Calculated properties

Within PET-OMat-S (machine-learned potential), PtPdGeSi in P21/m (remark: without LO-TO splitting) is found to have a top zone-centre optical mode of 352 1/cm. Within PBEsol, zinc-blende mercuric selenide in F4̄3m, cubic (+3% isotropic strain within the (001) plane) (remark: without LO-TO splitting) is found to have a top zone-centre optical mode of 124 1/cm. Measurements on unstrained HgSe (F-43m) find a highest zone-centre phonon of 133 cm⁻¹ (90 K, Raman scattering). MgCdS₂ in R3m, rhombohedral was studied in PBEsol (remark: without LO-TO splitting), where its top zone-centre optical mode equals 335 1/cm. InC in P63mc was studied in PBEsol (remark: without LO-TO splitting), where its top zone-centre optical mode equals 563 1/cm. Within AM05, rock-salt lanthanum monotelluride in Fm3̄m, cubic (remark: without LO-TO splitting) is found to have a top zone-centre optical mode of 154 1/cm. Cs2IBr in Fm-3m (-1.6% biaxial strain in the (001) plane) was studied in SevenNet-0 (machine-learned potential) (remark: without LO-TO splitting), where its top zone-centre optical mode equals 67 1/cm. Ni₂MnTl in Fm3̄m, cubic was studied in PET-OMat-S (machine-learned potential) (remark: without LO-TO splitting), where its top zone-centre optical mode equals 198 1/cm. Within PET-OMat-S (machine-learned potential), a sheet of ZrPtS2Se2 (+0.75% biaxial strain in its plane) (remark: without LO-TO splitting) is found to have a top zone-centre optical mode of 353 1/cm. HfNb2CN2 in P3m1 was studied in PET-OMat-S (machine-learned potential) (remark: without LO-TO splitting), where its top zone-centre optical mode equals 597 1/cm. Pb₂HfTiO₆ in Pmm2, orthorhombic (+0.5% isotropic strain within the (001) plane) was studied in PBEsol (remark: without LO-TO splitting), where its top zone-centre optical mode equals 711 1/cm. Cd2STe in P4/mmm was studied in PBE (remark: without LO-TO splitting), where its top zone-centre optical mode equals 155 1/cm. Ba₂TiNbO₆ in P4/mmm, tetragonal was studied in MACE-MPA-0 (machine-learned potential) (remark: without LO-TO splitting), where its top zone-centre optical mode equals 463 1/cm. Within PBEsol, MgAl₂ in Fd3̄m, cubic (-0.75% isotropic strain within the (001) plane) (remark: without LO-TO splitting) is found to have a top zone-centre optical mode of 445 1/cm. hcp copper in P6₃/mmc, hexagonal (+2.4% isotropic strain within the (112̄0) plane) was studied in ADP (force field) (remark: without LO-TO splitting), where its top zone-centre optical mode equals 235 1/cm. Within PET-MAD-S 1.6 (machine-learned potential), In₄Al₂P₅Sb in Cm, monoclinic (remark: without LO-TO splitting) is found to have a top zone-centre optical mode of 381 1/cm. LiAgSnSb₂ in P4̄m2, tetragonal was studied in WC (remark: without LO-TO splitting), where its top zone-centre optical mode equals 276 1/cm. Within PET-MAD-S 1.6 (machine-learned potential), Tl₃ClBr₂ in P6̄m2, hexagonal (remark: without LO-TO splitting) is found to have a top zone-centre optical mode of 140 1/cm. Si₇C₃ in R3m, rhombohedral was studied in PET-OMAD-S (machine-learned potential) (remark: without LO-TO splitting), where its top zone-centre optical mode equals 774 1/cm. Within PET-OMat-S (machine-learned potential), CuAu-ordered InGaSb₂ in P4̄m2, tetragonal (+0.8% [100] uniaxial strain) (remark: without LO-TO splitting) is found to have a top zone-centre optical mode of 190 1/cm. tetragonal BiOCl in P4/nmm (+1.5% uniaxial strain along [110]) was studied in PBE+D3(BJ) (remark: without LO-TO splitting), where its top zone-centre optical mode equals 460 1/cm. Within PET-MAD-S 1.6 (machine-learned potential), Ti4HfCN4 in R3m (remark: without LO-TO splitting) is found to have a top zone-centre optical mode of 656 1/cm. Within MACE-MPA-0 (machine-learned potential), RbYSn₂O₆ in I4̄2m, tetragonal (remark: without LO-TO splitting) is found to have a top zone-centre optical mode of 683 1/cm. Within PBEsol, Zn₄HfSiO₈ in I4̄, tetragonal (remark: without LO-TO splitting) is found to have a top zone-centre optical mode of 842 1/cm. Within PBE, tetragonal zinc difluoride (-3% [001] uniaxial strain) (remark: without LO-TO splitting) is found to have a top zone-centre optical mode of 485 1/cm. As measured, unstrained ZnF2 (rutile, P42/mnm) has a highest zone-centre phonon of 522 cm⁻¹ (B2g Raman).